{"compound": "PbSiCSn", "space_group": "R3m", "system": "+1.5% shear strain between [1-100] and [0001]", "method": "r²SCAN+rVV10", "average nearest-neighbour interatomic distance [Å]": 2.229, "shortest C–neighbor distance in the first coordination shell [Å]": 1.904, "maximum first-shell C–neighbour separation r_max [Å]": 1.905}
{"compound": "zinc thioaluminate", "system": "nanosheet", "method": "PBE+D3", "E_vac − E_CBM [eV]": 3.48}
{"compound": "AsNiSe3", "space_group": "C2/m", "system": "at 4.5 GPa", "method": "LDA", "mean atomic volume [A^3/atom]": 18.4}
{"compound": "NbSe2", "system": "sheet", "method": "LDA", "electron work function [eV]": 5.77}
{"compound": "Ta3Nb2VN6", "space_group": "P-6", "system": "+0.5% uniaxial strain along [0001]", "method": "PET-OMAD-S (machine-learned potential)", "strain energy Es [meV/atom]": 0.433, "uniaxial stress (+ tensile, − compressive) [GPa]": 2.606}
{"compound": "InB₂N₃", "space_group": "Amm2", "method": "rev-vdW-DF2", "mean atomic volume [A^3/atom]": 10.8}
{"compound": "ordered Ta₀.₅Nb₀.₅Co₂", "space_group": "P6̄m2", "system": "+1% (0001) biaxial strain", "method": "PET-OMat-S (machine-learned potential)", "strain energy Es [meV/atom]": 3.201, "mean in-plane stress σ∥ (positive = tensile) [GPa]": 3.947}
{"compound": "Ga₃CaSr₂Ge₃H₃", "space_group": "R3", "method": "r2SCAN", "frequency of the lowest Γ-point optical mode (negative values denote imaginary frequencies) [cm⁻¹]": 91.29}
{"compound": "intermetallic Cu₃Sn", "space_group": "P6₃/mmc", "method": "LDA (VWN)", "remark": "doubtful: it includes the strain energy of another functional's geometry", "total energy with respect to the Pmmn structure [meV/atom]": -5.78}
{"compound": "wurtzite CdS", "space_group": "P63mc", "method": "r2SCAN", "frequency of the lowest Γ-point optical mode (negative values denote imaginary frequencies) [cm⁻¹]": 42.03}
{"compound": "3C-silicon carbide", "space_group": "F4̄3m", "expt.": "electronic permittivity = 6.52 (3C, index squared extrapolated to zero photon energy, refractive index extrapolation), refractive index = 2.647 (β, at 589 nm); SiC (hexagonal (synthetic moissanite), P63mc): size of the birefringence = 0.043 (single crystal, at 589 nm)", "method": "LDA", "⟨ε∞⟩": 6.970, "polarization-averaged long-wavelength refractive index": 2.640, "optical birefringence (extraordinary minus ordinary)": 0.000}
{"compound": "TlInTe₅ (thallium indium telluride)", "space_group": "I4̄", "system": "I4̄ atomic arrangement with 33% mixed pairs", "method": "r²SCAN+D3(BJ)", "remark": "doubtful: it includes the strain energy of another functional's geometry", "heat of formation [eV/atom]": -0.20}
{"compound": "Al₆MoO₁₂ (aluminum molybdenum oxide)", "space_group": "R3̄", "method": "PBEsol", "elastic tensor component C33 [GPa]": 359.3, "elastic tensor component C44 [GPa]": 143.5, "isotropic Poisson ratio (VRH)": 0.279, "isotropic aggregate VP [km/s]": 9.428, "transverse sound velocity vt of the polycrystalline aggregate [km/s]": 5.222, "Debye temperature from elastic constants [K]": 830.8}
{"compound": "tungsten disulphide", "space_group": "P6₃/mmc", "system": "biaxially strained by +2.4% in the (0001) plane, cell otherwise fixed", "expt.": "unstrained WS2 (3R, R3m): electronic permittivity = 6.8 (along c, from reflectance at 0.83 um, at liquid-nitrogen temperature); unstrained WS2 (layered, uniaxial, P63/mmc): refractive index = 2.44 (at 1550 nm, along c, spectroscopic ellipsometry)", "method": "PBE+D3(BJ)", "frequency of the lowest Γ-point optical mode (negative values denote imaginary frequencies) [cm⁻¹]": 26.73, "⟨ε∞⟩": 11.78, "polarization-averaged long-wavelength refractive index": 3.433}
{"compound": "TlGaO₂ (thallium gallium oxide)", "space_group": "Fd3̄m", "system": "at a pressure of 5 GPa", "method": "PBEsol", "mean atomic volume [A^3/atom]": 17.0}
{"compound": "ordered Si₀.₅Ge₀.₅", "space_group": "P3m1", "system": "at a pressure of 3 GPa", "method": "GW (G0W0@PBE)", "calculated lowest direct bandgap [eV]": 1.139}
{"compound": "GeZrO₄", "space_group": "Cmmm", "method": "HSE06", "calculated lowest direct bandgap [eV]": 3.105}
{"compound": "ScBiFe₂O₆ (scandium bismuth iron oxide)", "space_group": "R3", "method": "PET-OMat-S (machine-learned potential)", "compression modulus [GPa]": 137}
{"compound": "InF3", "space_group": "Pnma", "system": "on the lattice of BiF3", "expt.": "unstrained InF3 (R-3c): band gap = 8.2 eV", "method": "HSE06@PBE", "calculated E_gap [eV]": 4.91}
{"compound": "CdZnSSe", "space_group": "P3m1", "system": "-1.5% biaxial strain in the (0001) plane", "expt.": "Cd0.5Zn0.5S0.5Se0.5 (wurtzite, P63mc): band gap = 2.43 eV (film, 300 K, optical transmission)", "method": "revTPSS", "calculated E_gap [eV]": 0.86}
{"compound": "Pb2ZrSnO6", "space_group": "Amm2", "method": "MACE-MPA-0+D3(BJ) (machine-learned potential)", "frequency of the lowest Γ-point optical mode (negative values denote imaginary frequencies) [cm⁻¹]": -88.31}
{"compound": "AlBAs₂", "space_group": "P3m1", "method": "HSE06@PBE", "remark": "doubtful: the step to a band edge, which was taken from another method's bands, may not hold here", "calculated E_gap [eV]": 0.98}
{"compound": "indium(III) antimonide", "system": "-1% uniaxial deformation along [111]", "expt.": "unstrained InSb (F-43m): volume = 34.12 Å³/atom (diffraction)", "method": "r2SCAN", "mean atomic volume [A^3/atom]": 35.0}
{"compound": "Ga₂In₂SSe₃", "system": "nanosheet", "method": "HSE06@PBE", "remark": "doubtful", "E_vac − E_CBM [eV]": 4.17}
{"compound": "iron sesquioxide", "space_group": "R3̄c", "expt.": "ordered moment = 5 μB (α, corundum, for Fe)", "method": "LDA", "DOS within ~0.2 eV of EF [states/eV per atom]": 0.821, "near-EF spin polarization [%]": -97.33, "max. atomic spin moment ms [μ_B]": 0.907}
{"compound": "Au₆GaAlH₁₂ (gold gallium aluminum hydride)", "space_group": "R3̄m", "method": "SevenNet-l3i5 (machine-learned potential)", "elastic tensor component C11 [GPa]": 24.84, "elastic tensor component C12 [GPa]": 30.78, "elastic tensor component C13 [GPa]": 48.67, "elastic tensor component C33 [GPa]": 362.1, "elastic tensor component C44 [GPa]": -0.87}
{"compound": "In₂NSb", "space_group": "Cm", "system": "-2.4% uniaxial deformation along [100]", "method": "PBEsol", "maximum first-shell N–neighbour separation r_max [Å]": 2.253, "mean strain normal to the load axis [%]": 0.753}
{"compound": "Nb₂CN", "space_group": "Pmm2", "system": "-2% (100) biaxial strain", "method": "PBE", "remark": "without LO-TO splitting", "highest Γ-point phonon frequency [cm⁻¹]": 632}
{"compound": "LaYPt₄Si₄ (lanthanum yttrium platinum silicide)", "space_group": "P4mm", "method": "PET-MAD-S 1.6 (machine-learned potential)", "remark": "without LO-TO splitting", "highest Γ-point phonon frequency [cm⁻¹]": 368}
{"compound": "zinc-blende GaN", "space_group": "F-43m", "method": "r2SCAN", "energy relative to wurtzite [meV/atom]": 7.12}
{"compound": "cubic lanthanum aluminum oxide", "space_group": "Pm3̄m", "system": "under uniaxial strain of +3% in the [110] direction, other dimensions fixed", "expt.": "unstrained LaAlO3 (R-3c): band gap = 5.6 eV (single crystal, optical measurement)", "method": "GW (G0W0@PBE)", "calculated E_gap [eV]": 4.43}
{"compound": "Ag₆STeI₂", "space_group": "C2", "method": "PET-OMAD-S (machine-learned potential)", "remark": "without LO-TO splitting", "highest Γ-point phonon frequency [cm⁻¹]": 283}